Computed values

orthorhombic RuB2(100), 4.3 Å film by PBEsol -> electron work function 4.97 eV
rhombohedral GaIn4P5 (#160) by r2SCAN -> heat of formation -0.38 eV/atom
orthorhombic WSSe (#44), nanosheet, 2 layers by rev-vdW-DF2 -> hole effective mass mh* harmonically averaged over directions 1.092 m₀
LaC2, (110) slab, about 14 Å thick by PBEsol -> DOS within ~0.2 eV of EF 0.316 states/eV per atom
cubic Sn4Pt3PdTi4 (#215) by PBEsol -> volume 19.3 Å³ per atom
trigonal Mo2Nb2SSe7 (#156), Te substituting for Se (TeSe) (site 5 of 7), 1 in 21 by PBE+D3(BJ) -> DOS within ~0.4 eV of EF 0.395 states/eV per atom
trigonal Al2InAs3 (#156), neutral Al vacancy (VAl) (site 2 of 2), 24-atom cell, from the pure elements by PBE+D3(BJ) (remark: doubtful: it includes the strain energy of another functional's geometry) -> formation energy E_f 2.40 eV
trigonal Fe8W3Ti (#156) by EAM (force field) -> volume 12.9 Å³ per atom
CdZnCl4 (C2/m), sheet, 1 layer by PBE+D3(BJ) -> conduction band minimum below the vacuum level 3.74 eV
orthorhombic SnAl3WTi (#43) by PBEsol -> volume 19.2 Å³ per atom
orthorhombic Cu2GeSe3(100) (#44), 4.0 Å film by PBEsol -> calculated band-gap energy 0.56 eV; vs experiment: bulk Cu2GeSe3 (Imm2): band gap = 0.78 eV (direct)
trigonal TiK2F6(10-10) (#164), 20.2 Å film by PBE -> surface energy σ 0.17 J/m²
trigonal Zn2MgO3(11-20) (#156), 9.8 Å film by PBE+D3(BJ) -> calculated direct gap Eg,dir 1.629 eV; vs experiment: Zn2MgO3 (alloy, P63mc): band gap = 3.99 eV (film, optical transmission)
wurtzite CdTe(11-20) (#186), 9.2 Å film by optB88-vdW -> surface energy σ 0.29 J/m²
trigonal MoWN2 (#156) by PET-OMAD-S (machine-learned potential) (remark: without LO-TO splitting) -> highest optical phonon frequency at Γ 737 cm-1
orthorhombic BPS4 (#23), Ge substituting for P (GeP), 25% Ge by PBE+D3(BJ) -> calculated maximum bandgap in the neighbourhood of the Fermi energy 1.690 eV, calculated highest occupied to lowest unoccupied eigenvalue gap 0.000 eV; vs experiment: undoped BPS4 (alloy, Ibam): band gap = 3.3 eV (UV-vis-NIR spectroscopy)